SrMg2N2 in P-3m1 / DFT-r2SCAN / hole mass (harmonic mean over directions): 0.548 m_e
zinc-blende carborundum, +4.5% biaxial strain parallel to (110), zero out-of-plane strain / GFN1-xTB (tight binding) / computed band gap: 1.82 eV; vs measured: unstrained SiC (β (cubic, 3C), F-43m): band gap 2.3 eV
B2 YZn in Pm-3m, +1.5% uniaxial strain along [001] / DFT (LDA) / volume: 20.9 Å³/atom; vs measured: unstrained YZn (Pm-3m): volume 22.90 Å³/atom (diffraction)
Ga2AlP2As in I-4m2 / PET-OMat-S (machine-learned potential) / shear modulus (Hill average): 44.73 GPa / Young's modulus (Hill average): 111.2 GPa / elastic constant C11: 139.4 GPa / elastic constant C12: 26.19 GPa / elastic constant C13: 51.34 GPa / elastic constant C33: 112.2 GPa
Be1 S2 Se1 Zn2 in #156, (0001)-plane biaxial strain: +1.5% / DFT-PBEsol / energy relative to the unstrained cell: 3.649 meV/atom / mean in-plane stress, positive in tension: 2.197 GPa
YTlS2 in R-3m / DFT-PBEsol / density: 5.925 g/cm³ / mean distance to the nearest neighbour: 2.839 Å / lattice constant a: 3.961 Å / lattice constant c: 22.11 Å / mean distance from the S site to its 6 nearest neighbours: 2.950 Å; vs measured: a = 4.04, c = 22.47 Å (alpha-NaFeO2 type)
defect chalcopyrite zinc selenogallate in #82 / PBE+D4 / hole mass (harmonic mean over directions): 0.277 m_e
yuanjiangite (AuSn), (11-20)-plane biaxial strain: +0.8% / DFT-r2SCAN / volume: 23.1 Å³/atom; vs measured: unstrained AuSn (P63/mmc): volume 22.35 Å³/atom (diffraction)
Al2 Pt1 in #139 / DFT-r2SCAN / volume: 15.0 Å³/atom; vs measured: Al2 Pt1 (Fm-3m): volume 17.20 Å³/atom (diffraction)
LuBSe3 in R-3c / DFT-PBEsol (remark: without LO-TO splitting) / top optical phonon: 727 cm-1
zinc-blende boron monophosphide in #216, ε_[111] = +1.2%, uniaxial / DFT-PBE / energy relative to the unstrained cell: 2.028 meV/atom / uniaxial stress, positive in tension: 4.682 GPa
yttrium disilicide in #166 / DFT-PBEsol / density of states within about 0.2 eV of the Fermi level: 0.427 states/eV per atom / mean Fermi velocity: 5.573 10⁵ m/s / Drude plasma energy (mean over directions): 4.379 eV / Drude plasma energy (along c): 3.348 eV / resistivity times mean free path, ρλ (mean over directions): 15.53 10⁻¹⁶ Ω m² / resistivity times mean free path, ρλ (in the basal plane): 13.17 10⁻¹⁶ Ω m²
Al1 As2 In2 P1 in #119 / SevenNet-0 (machine-learned potential) / elastic constant C44: 29.26 GPa / Poisson's ratio (Hill average): 0.308 / Vickers hardness (empirical estimate): 3.843 GPa / longitudinal speed of sound in a polycrystal: 4.458 km/s / transverse speed of sound in a polycrystal: 2.349 km/s / elastic Debye temperature: 263.1 K
zinc-blende indium monophosphide in #216, under 2 GPa / DFT-PBEsol / mean lattice thermal conductivity at 300 K: 61.84 W/(m K) / mean lattice thermal conductivity at 300 K with a single isotope of each element: 62.56 W/(m K); vs measured: InP (F-43m) at ambient pressure: thermal conductivity 68 W/(m K) (300 K, handbook value)
rock-salt lithium chloride in #225, (110)-plane biaxial strain: -3% / DFT-r2SCAN / volume: 15.8 Å³/atom; vs measured: unstrained LiCl (Fm-3m): volume 17.00 Å³/atom (diffraction)
Lu1 O8 P2 Sc1 in #119 / DFT-PBE / bulk modulus: 143 GPa
Ag2 Pt1 in #164, keeping the PtCu2 lattice / DFT (LDA) / density of states within about 0.2 eV of the Fermi level: 0.285 states/eV per atom / mean Fermi velocity: 10.65 10⁵ m/s
copper in #225, under 12 GPa / GFN1-xTB (tight binding) / volume: 12.4 Å³/atom; vs measured: Cu (Fm-3m) at ambient pressure: volume 11.83 Å³/atom (diffraction)
Hf1 Pb1 Pd1 in #216 / DFT (LDA) / elastic constant C44: 64.58 GPa / Poisson's ratio (Hill average): 0.318 / longitudinal speed of sound in a polycrystal: 4.040 km/s / transverse speed of sound in a polycrystal: 2.086 km/s / elastic Debye temperature: 252.6 K
Nb2 Ta1 in #139 / DFT-PBEsol / elastic Debye temperature: 261.8 K
hexagonal cadmium(II) selenide, under 1 GPa / DFT-HSE06 / computed smallest direct gap: 1.356 eV; vs measured: CdSe (P63mc) at ambient pressure: band gap 1.7 eV (bulk)
zinc-blende gallium monophosphide, (001)-plane biaxial strain: -1.5% / PBEsol on HSE06 bands + spin-orbit coupling / electron mobility at 300 K (mean over directions): 367.9 cm²/(V s) / electron mobility at 300 K (in the strained plane, on average): 300.5 cm²/(V s) / electron mobility at 300 K (normal to the strained plane): 502.8 cm²/(V s) / hole mobility at 300 K (mean over directions): 381.7 cm²/(V s) / hole mobility at 300 K (in the strained plane, on average): 394.4 cm²/(V s) / hole mobility at 300 K (normal to the strained plane): 356.2 cm²/(V s); vs measured: unstrained GaP (F-43m): hole mobility 150 cm²/(V s) (300 K, handbook's upper value for pure samples); unstrained GaP (zincblende, F-43m): electron mobility 200 cm²/(V s) (300 K)
D022 vanadium trialuminide in #139 / DFT-PBEsol / density: 3.808 g/cm³ / mean distance to the nearest neighbour: 2.641 Å / lattice constant a: 3.736 Å / lattice constant c: 8.244 Å / mean distance from the V site to its 12 nearest neighbours: 2.735 Å; vs measured: a = 3.78, c = 8.322 Å (tetragonal)
AgGaTe2 in I-42d / DFT-PBEsol / volume: 29.8 Å³/atom; vs measured: volume 29.51 Å³/atom (diffraction)
zircon-type lutetium(III) phosphate in #141, under 3 GPa / DFT-PBEsol / shear modulus (Hill average): 74.25 GPa / Young's modulus (Hill average): 195.0 GPa / elastic constant C11: 327.9 GPa / elastic constant C12: 42.30 GPa / elastic constant C13: 114.5 GPa; vs measured: LuPO4 (I41/amd) at ambient pressure: shear modulus 73.3 GPa (Hill average of elastic constants measured by Brillouin scattering), Young's modulus 192.1 GPa (Hill average of elastic constants measured by Brillouin scattering), C11 320 GPa (Brillouin scattering), C12 36 GPa (Brillouin scattering), C13 115 GPa (Brillouin scattering)
zinc-blende cadmium(II) telluride in #216, under 1 GPa / PBE+D3 / mean electron mass: 0.07 m_e; vs measured: CdTe (zincblende, F-43m) at ambient pressure: electron mass 0.096 m_e (298 K)
ilmenite-type LiNbO3 in R-3 / DFT-PBE / volume: 11.5 Å³/atom; vs measured: volume 11.26 Å³/atom (diffraction)
Pt5GaP in P4/mmm / DFT-PBEsol / lowest optical phonon at the zone centre (negative if imaginary): 61.96 cm⁻¹
B1 Ga1 P2 in #115 / DFT (LDA) / lowest optical phonon at the zone centre (negative if imaginary): 159.6 cm⁻¹
CrB-type vanadium monoboride / DFT-r2SCAN / density of states within about 0.2 eV of the Fermi level: 0.275 states/eV per atom / mean Fermi velocity: 4.123 10⁵ m/s / Drude plasma energy (mean over directions): 4.078 eV / resistivity times mean free path, ρλ (mean over directions): 13.85 10⁻¹⁶ Ω m²
K1 Se2 Y1 in #166 / PET-OMAD-S (machine-learned potential) / volume: 28.1 Å³/atom
Al1 B1 N1 P1 in #156, ε_[11-20] = -1%, uniaxial / DFT (LDA) / volume: 11.2 Å³/atom